Computed values

willemite-II Si3N4 (I-43d) by GGA-PBE (remark: without LO-TO splitting) => top zone-centre optical mode 906 1/cm; vs measured: Si3N4 (beta, P63/m): highest zone-centre phonon = 1045 cm⁻¹ (ceramic, 300 K, micro-Raman)
B5P2As2Sb (Imm2) by GFN1-xTB (tight binding) => atomic volume 13.2 Å³ per atom